Computed values

| Compound | Symmetry | System | Method | Result | lab value |
|---|---|---|---|---|---|
| NbCu5 | P6322 | - | PET-MAD-S 1.6 (machine-learned potential) | bulk modulus 155 GPa | - |
| WTi3O8 | Cmmm | - | GGA-PBEsol | volume 10.6 Å³/atom | - |
| CoPd | P3m1 | +1.5% [1-100] uniaxial strain | GGA-PBEsol | lattice constant a 2.672 Å; lattice constant c 16.73 Å; density 10.73 g/cm³; mean distance to the nearest neighbour 2.536 Å; shortest distance from Pd to its first shell of neighbours 2.572 Å; longest distance from Pd to its first shell of neighbours 2.816 Å | - |
| GaTe (gallium telluride) | - | atomically thin sheet | GGA-PBE | electron affinity 3.69 eV | - |
| rocksalt scandium nitride | - | under biaxial strain of +1.2% in the (001) plane | PET-OMat-S+D3(BJ) (machine-learned potential) | volume 11.4 Å³/atom | unstrained ScN (Fm-3m): volume = 10.94 Å³/atom (diffraction) |
| Sr4V2CO9 | Imm2 | - | r²SCAN | largest spin moment on one atom 1.860 μB | - |
| TiW5N6 | C2/m | - | PET-OMat-S (machine-learned potential) | volume 10.8 Å³/atom | - |
| SrAl2 | Fd-3m | on the lattice of CaAl2 | PW91 | computed band gap 0.00 eV | - |